[PBEsol] La2NiSnO6 (space group P4/mmm): density of electronic states g(E) within roughly 0.2 eV on either side of the Fermi level = 0.150 states/eV per atom, spin polarisation in the vicinity of the Fermi level = 4.20 %
[LDA] Ga4As3Bi (space group Pmm2, orthorhombic), P = 2 GPa: density of electronic states g(E) within roughly 0.2 eV on either side of the Fermi level = 0.018 states/eV per atom
[r²SCAN] CaCu5-type ThIr5: density of electronic states g(E) within roughly 0.2 eV on either side of the Fermi level = 0.987 states/eV per atom
[AM05] MnCoPd2 (space group Pmmm, orthorhombic): density of electronic states g(E) within roughly 0.2 eV on either side of the Fermi level = 0.863 states/eV per atom, avg. Fermi velocity vF = 2.950 10⁵ m/s, spin polarisation in the vicinity of the Fermi level = -58.13 %, maximum site-projected spin moment = 3.555 Bohr magnetons
[PBEsol] TaWCN (space group R3m, rhombohedral), in the TaNbCN lattice: density of electronic states g(E) within roughly 0.2 eV on either side of the Fermi level = 0.321 states/eV per atom, avg. Fermi velocity vF = 6.605 10⁵ m/s
[PBEsol] SnH4 (space group Cmcm): density of electronic states g(E) within roughly 0.2 eV on either side of the Fermi level = 0.150 states/eV per atom
[LDA] Ba2HfTiSe6 (space group Pmm2, orthorhombic) (remark: doubtful): density of electronic states g(E) within roughly 0.2 eV on either side of the Fermi level = 0.124 states/eV per atom
[SCAN] fcc Co: density of electronic states g(E) within roughly 0.2 eV on either side of the Fermi level = 0.593 states/eV per atom, avg. Fermi velocity vF = 5.550 10⁵ m/s, spin polarisation in the vicinity of the Fermi level = -56.53 %, maximum site-projected spin moment = 1.911 Bohr magnetons; vs experiment: Co (cubic close-packed (fcc), nanocrystalline, Fm-3m): ordered moment = 1.8 μB (film, 21.6 nm, for Co, 300 K, SQUID magnetometry)
[PBE] L12 Pt3Ga (space group Pm-3m): density of electronic states g(E) within roughly 0.2 eV on either side of the Fermi level = 0.664 states/eV per atom, avg. Fermi velocity vF = 3.360 10⁵ m/s
[PBE+D3(BJ)] SnPtSe4 (space group P2/m, monoclinic), in the SnPtS4 lattice: density of electronic states g(E) within roughly 0.2 eV on either side of the Fermi level = 0.109 states/eV per atom
[LAK] CoPd2NiGe4 (space group Pm, monoclinic), uniaxial [001] strain of +1.5%: density of electronic states g(E) within roughly 0.2 eV on either side of the Fermi level = 0.277 states/eV per atom
[r²SCAN] La2PtAlSn2 (space group Imm2, orthorhombic): density of electronic states g(E) within roughly 0.2 eV on either side of the Fermi level = 0.589 states/eV per atom